| Compound | Space group | Method | Calculated smallest direct gap [eV] | measured |
|---|---|---|---|---|
| calcite-type gallium borate | R3̄c | HSEsol | 6.141 | - |
| trigonal GaInN₂ | P3m1 | HSE03 | 1.339 | In0.5Ga0.5N (alloy, wurtzite, P63mc): band gap 1.75 eV (film, 295 K, optical absorption) |